According to DFT-LDA, HCoS₂ [Cmcm] has a density of states within about 0.2 eV of the Fermi energy of 0.241 states/eV per atom.
At the GGA-PBEsol level, Sc3Al2N5 [I4/mmm] (+1.12% shear strain between [110] and [001]) shows a nearest-neighbor distance averaged over all atoms of 2.112 Å, a shortest center-to-vertex distance in the N coordination polyhedron of 2.087 Å and a longest N–X distance (X = first-shell neighbor) of 2.314 Å.
According to GGA-PBEsol, IrCu intermetallic [Pm-3m] has a calculated band-gap energy of 0.00 eV.
According to PET-OMat-S (machine-learned potential), the yttrium scandium indium nitride YSc₂In₂N₅ [R3m] (R3m order with 12% unlike pairs) has a Hill-averaged shear modulus GH of 99.44 GPa, a Young's modulus E in the Hill approximation of 249.5 GPa, a frequency of the highest optical mode at Γ in the computed cell of 599.2 cm^-1, a total energy with respect to the R-3m configuration with 0% unlike-atom pairs of 2.936 meV atom⁻¹, a Poisson's ratio from the Hill-averaged bulk and shear moduli of 0.254 and a polycrystalline longitudinal elastic wave velocity vl of 6.960 km/s.
At the DFT-LDA level, ReSTe [P-6m2] shows a density of states within about 0.2 eV of the Fermi energy of 0.850 states/eV per atom and a largest on-site spin moment of 0.000 Bohr magnetons.
At the PW91 level, ZrAlFe₄ intermetallic [Pmma] (no spin) (remark: doubtful: it includes the strain energy of another functional's geometry) shows a total energy with respect to the ferromagnetically initialised solution of 187.3 meV per Fe atom.
At the MACE-MPA-0 (machine-learned potential) level, In8P7As [R3] shows an average volume per atom of 24.8 Å^3/atom.
According to Vashishta (force field), wurtzite InP [P63mc] (+3% uniaxial strain along [0001]) (remark: without LO-TO splitting) has a highest phonon wavenumber at q = 0 (without LO–TO splitting) of 340 cm^-1. Experimentally, unstrained InP (zinc blende, F-43m) has a highest zone-centre phonon of 302 cm⁻¹ (confocal micro-Raman).
At the PET-OMat-S (machine-learned potential) level, the lithium niobium oxide Li₈NbO₆ [R-3] shows a Hill-averaged shear modulus GH of 41.16 GPa, a Young's modulus E in the Hill approximation of 108.4 GPa, an elastic stiffness coefficient c11 of 162.8 GPa, an elastic stiffness coefficient c12 of 82.33 GPa, an elastic stiffness coefficient c13 of 58.22 GPa and an elastic stiffness coefficient c33 of 167.5 GPa.
At the GGA-PBE level, cadmium(II) carbonate (CdCO₃) [R-3c] (on the lattice of MgCO3) shows a calculated Eg (direct) of 4.438 eV.
At the PET-OMAD-S (machine-learned potential) level, platinum digermanide (PtGe₂) [P6/mmm] shows an average volume per atom of 16.7 Å^3/atom. As measured, PtGe2 (Pnnm) has a volume of 17.39 Å³/atom (diffraction).
According to rev-vdW-DF2, Sn3PtSe8 [C2/m] (-0.5% biaxial strain in the (001) plane) has a cell length a of 11.71 Å, a b-axis length of 7.631 Å, a cell length c of 6.666 Å, a density of 6.596 g/cm3, a nearest-neighbor distance averaged over all atoms of 2.615 Å and a shortest center-to-vertex distance in the Pt coordination polyhedron of 2.535 Å.
According to GGA-PBEsol, ordered W₀.₂₅Mo₀.₇₅ [Cmmm] (-4.5% uniaxial strain along [010]) has a longest W–X distance (X = first-shell neighbor) of 2.766 Å and a mean transverse strain ε_trans of 1.547 %.
According to GGA-PBE, the yttrium nickel boride YNi₄B [P6/mmm] (+1.5% uniaxial strain along [11-20]) has a density of states within about 0.4 eV of the Fermi energy of 0.575 states/eV per atom.
According to GW (G0W0 from PBE), h-BN [P63/mmc] (+2% uniaxial strain along [11-20]) has a calculated band-gap energy of 5.02 eV. Experimentally, unstrained BN (hexagonal (α-BN), P63/mmc) has a band gap of 6.0 eV (approximate).
According to r2SCAN meta-GGA, sigma-phase Ta₂Al (at 5 GPa) has a density of states within about 0.4 eV of the Fermi energy of 0.558 states/eV per atom.